BaYAgCuO5 (P4mm) (+1% biaxial strain in the (001) plane) was studied in DFT (PBE), where its a equals 4.015 angstrom, its c lattice constant equals 7.868 angstrom, its density ρ equals 6.255 g/cm^3, its ⟨d_NN⟩ equals 2.169 angstrom, its minimum distance from Y to its nearest neighbors equals 2.438 angstrom and its distance from Y to its farthest first-shell neighbor equals 2.441 angstrom.

Within r2SCAN meta-GGA, C3 Hf2 N2 Nb1 Zr2 (#44) is found to have an a of 3.257 angstrom, a b lattice parameter of 4.570 angstrom, a c lattice constant of 16.22 angstrom, a density ρ of 9.577 g/cm^3, a ⟨d_NN⟩ of 2.276 angstrom and a minimum distance from N to its nearest neighbors of 2.283 angstrom.

ordered Al0.5Ga1.5O3 (#8) ([001] axis strained uniaxially by +2%) was studied in DFT (PBE), where its a equals 12.18 angstrom, its b lattice parameter equals 3.041 angstrom, its c lattice constant equals 5.955 angstrom, its density ρ equals 5.166 g/cm^3, its ⟨d_NN⟩ equals 1.881 angstrom and its minimum distance from Ga to its nearest neighbors equals 1.857 angstrom.

wurtzite aluminum nitride (#186) was studied in DFT (PBE), where its a equals 3.129 angstrom, its c lattice constant equals 5.016 angstrom, its density ρ equals 3.201 g/cm^3, its ⟨d_NN⟩ equals 1.902 angstrom and its shortest interatomic distance involving Al equals 1.902 angstrom. Experiment gives it a = 3.11, c = 4.979 Å (hexagonal) and a density of 3.26 g/cm³ (point group 6mm).

Within DFT (PBE), β-silicon nitride ((0001) plane strained biaxially by -0.75%) is found to have an a of 7.603 angstrom, a c lattice constant of 2.935 angstrom, a density ρ of 3.171 g/cm^3, a ⟨d_NN⟩ of 1.735 angstrom, a minimum distance from N to its nearest neighbors of 1.732 angstrom and a distance from N to its farthest first-shell neighbor of 1.744 angstrom. In experiments on unstrained Si3N4 (β, P63/m), a = 7.61, c = 2.92 Å and the density is 3200 kg/m³.

Co1 In3 Lu2 (#194) ([0001] axis strained uniaxially by -1.2%) was studied in DFT (PBEsol), where its a equals 5.765 angstrom, its c lattice constant equals 8.544 angstrom, its density ρ equals 10.18 g/cm^3, its ⟨d_NN⟩ equals 2.832 angstrom, its minimum distance from In to its nearest neighbors equals 2.696 angstrom and its distance from In to its farthest first-shell neighbor equals 3.327 angstrom.

As2 Ge1 Te4 (#119) (external pressure of 2 GPa) was studied in DFT (PBEsol), where its a equals 5.695 angstrom, its c lattice constant equals 11.35 angstrom, its density ρ equals 6.612 g/cm^3, its ⟨d_NN⟩ equals 2.837 angstrom and its mean bond length between the As site and its 6 nearest neighbours equals 2.848 angstrom. In experiments on As2 Ge1 Te4 (trigonal, R-3m) at ambient pressure, the density is 6.26 g/cm³ (X-ray density).

Within DFT (PBE), Ag1 In2 (#139) (external pressure of 2 GPa) is found to have an a of 3.243 angstrom, a c lattice constant of 12.72 angstrom, a density ρ of 8.377 g/cm^3, a ⟨d_NN⟩ of 3.025 angstrom, a minimum distance from In to its nearest neighbors of 3.025 angstrom and a distance from In to its farthest first-shell neighbor of 3.331 angstrom.

molybdenum sulfide selenide (#164) ((0001) plane strained biaxially by +3.6%) was studied in PBE+D3(BJ), where its a equals 3.327 angstrom, its c lattice constant equals 12.25 angstrom, its density ρ equals 5.852 g/cm^3, its ⟨d_NN⟩ equals 2.471 angstrom, its minimum distance from Se to its nearest neighbors equals 2.546 angstrom and its distance from Se to its farthest first-shell neighbor equals 2.546 angstrom.

La1 Na1 O2 (#166) (external pressure of 10 GPa) was studied in DFT (PBEsol), where its a equals 3.606 angstrom, its c lattice constant equals 18.94 angstrom, its density ρ equals 4.527 g/cm^3, its ⟨d_NN⟩ equals 2.120 angstrom and its mean bond length between the Na site and its 2 nearest neighbours equals 2.039 angstrom.

C2 Si1 Ti1 (#156) ((0001) plane strained biaxially by +3%) was studied in DFT (PBEsol), where its a equals 3.277 angstrom, its c lattice constant equals 15.55 angstrom, its density ρ equals 3.444 g/cm^3, its ⟨d_NN⟩ equals 1.947 angstrom, its minimum distance from C to its nearest neighbors equals 1.853 angstrom and its distance from C to its farthest first-shell neighbor equals 2.064 angstrom.

thallium bismuth sulfide (#166) (external pressure of 1.5 GPa) was studied in r2SCAN meta-GGA, where its a equals 4.084 angstrom, its c lattice constant equals 21.99 angstrom, its density ρ equals 7.487 g/cm^3, its ⟨d_NN⟩ equals 2.912 angstrom, its minimum distance from S to its nearest neighbors equals 2.831 angstrom and its distance from S to its farthest first-shell neighbor equals 3.157 angstrom. When TlBiS2 (R-3m) at ambient pressure is measured, a = 4.104, c = 21.93 Å (X-ray diffraction).